We ran GGA-PBEsol on the (100) surface plane of CuGaO3SSr2 (space group P4/nmm, no. 129) (9.6-Å-thick slab) (remark: doubtful: the gap is so narrow that the bands may be crossed or inverted) and found that its computed smallest direct gap is 0.104 eV. Experiment gives bulk CuGaO3SSr2 (P4/nmm) a band gap of 2.43 eV (powder, diffuse reflectance).
When a (100) film of CuGa2AsTe2 (about 10 Å thick (on the ordered crystal's own axes), with P for the outermost As) is calculated with GGA-PBEsol (remark: doubtful: the gap is so narrow that the bands may be crossed or inverted), the computed smallest direct gap is 0.035 eV.
We ran HSE on the (11-20) surface plane of CFFrO3Pb (space group P-6m2, no. 187) (13.5-Å-thick slab) (remark: doubtful: the cells may differ in a second way, such as a distortion that only some of them made, so their differences needn't come from the stated change) and found that its computed smallest direct gap is 4.651 eV.
We ran DFT-LDA on MoSSe3W (space group P2_1/m, no. 11) and found that its computed smallest direct gap is 1.258 eV.
When the (10-10) surface of Ga2AlSb3 (space group P63mc) (11.2 Å film) is calculated with HISS+SOC, the computed smallest direct gap is 1.135 eV.
When the (010) surface plane of Cu2HgSSe3Si (space group Cm, no. 8) (8.0-Å-thick slab) is calculated with GGA-PBEsol, the computed smallest direct gap is 1.096 eV.
When the (010) surface of CdSbO2Cl (space group P21/m) (6.0 Å film) is calculated with GGA-PBEsol, the computed smallest direct gap is 2.687 eV.
When GaN2Sc (space group C2/m, no. 12) is calculated with DFT-LDA, the computed smallest direct gap is 1.294 eV.
When hexalithium uranate (Li6UO6) (space group R-3m, no. 166) is calculated with HSE, the computed smallest direct gap is 4.146 eV.
When Se8TiZr3 (space group R-3m, no. 166) is calculated with OFR2, the computed smallest direct gap is 0.163 eV.
When germanium dioxide (GeO2) (space group Pna2_1, no. 33) is calculated with TASK, the computed smallest direct gap is 5.807 eV. In the lab, GeO2 (rutile, P42/mnm) shows a band gap of 4.68 eV (10 K, optical absorption).
We ran HSE on CGe2Si2 (space group Cm, no. 8) (remark: doubtful) and found that its computed smallest direct gap is 0.588 eV.
We ran HSE on As4Cd2SiSn (space group I-4, no. 82) and found that its computed smallest direct gap is 0.934 eV.
We ran BEEF-vdW on the (100) surface of NaAcPb2S4 (space group I4/mmm) (11.8 Å film) and found that its computed smallest direct gap is 1.861 eV.
We ran HSE on the (11-20) surface plane of AlAs4BGa2 (space group R3m, no. 160) (3.9-Å-thick slab) and found that its computed smallest direct gap is 2.422 eV.
We ran HSEsol on Al3B5N5P3 (space group Cm, no. 8) and found that its computed smallest direct gap is 2.833 eV and its hole mass (harmonic mean over directions) is 0.466 m_e.
When the (11-20) surface plane of Cd3HgTe4 (space group P3m1, no. 156) (4.6-Å-thick slab) is calculated with r²SCAN, the computed smallest direct gap is 2.400 eV. Experiment gives Cd0.75Hg0.25Te (alloy, F-43m) an optical gap of 1.03 eV (film, electrodeposited, annealed at 300 C, optical absorption).
We ran r²SCAN on the (010) surface plane of Pb6Se5 (space group C2/m, no. 12) (6.3-Å-thick slab) (remark: doubtful: the gap is so narrow that the bands may be crossed or inverted) and found that its computed smallest direct gap is 0.106 eV.
We ran HSE06@PBE on Sn3S4Se2 (space group C2/m) and found that its computed smallest direct gap is 1.746 eV.
When the (110) surface plane of KNaPdSe2 (space group Cmc2_1, no. 36) (14.3-Å-thick slab) is calculated with HISS, the computed smallest direct gap is 0.189 eV.
When a freestanding sheet of tin(II) bromide (SnBr2) (space group P-3m1, no. 164) (1L) is calculated with MS2, the computed smallest direct gap is 2.885 eV. Experimentally, bulk SnBr2 (Pnma) has a band gap of 3.5 eV (single crystal, 300 K, optical absorption).
When a freestanding sheet of AsCdISr (space group R-3m, no. 166) (2 ML) is calculated with GGA-PBEsol, the computed smallest direct gap is 0.610 eV.
We ran TM on the (010) surface of MgCd4SeTe4 (space group Cm) (4.5 Å film) and found that its computed smallest direct gap is 2.293 eV.
When the (001) surface plane of Ca5Se4Te (space group I4/m, no. 87) (9.0-Å-thick slab) is calculated with r²SCAN, the computed smallest direct gap is 2.560 eV.
When a freestanding sheet of yttrium bromide (YBr3) (space group R-3, no. 148) (2 ML) is calculated with HISS, the computed smallest direct gap is 5.871 eV and the hole mass (harmonic mean over directions) is 3.761 m_e.
When the (010) surface plane of Bi4CdGa4S (space group R3m, no. 160) (8.9-Å-thick slab) is calculated with HISS, the computed smallest direct gap is 1.149 eV.
When a sheet of InGeS3 (space group P-31m) (2 layers) is calculated with r²SCAN+D3(BJ)-ATM, the computed smallest direct gap is 2.289 eV.
When the (100) surface plane of alumina (Al2O3) (space group Cmc2_1, no. 36) (19.4-Å-thick slab) is calculated with HSE, the computed smallest direct gap is 3.468 eV. Experimentally, bulk Al2O3 (α, R-3c) has a band gap of 8.7 eV (single crystal).
We ran HSE on the (100) surface plane of MgO2Zn (space group Pmma, no. 51) (10.6-Å-thick slab) and found that its computed smallest direct gap is 4.046 eV. Measurements on MgO2Zn (alloy, P63mc) find a band gap of 4.5 eV (film).
We ran LDA (VWN) on Br6Li2Th (space group P-31m, no. 162) and found that its computed smallest direct gap is 3.953 eV.
When cotunnite PbCl2 (space group Pnma) is calculated with HSE, the computed smallest direct gap is 4.257 eV. Experiment gives PbCl2 (Pnma) a band gap of 4.88 eV (orthorhombic, 298 K).
We ran r²SCAN on the (001) surface plane of CuS2Sr (space group Cmcm, no. 63) (4.5-Å-thick slab) and found that its computed smallest direct gap is 0.569 eV.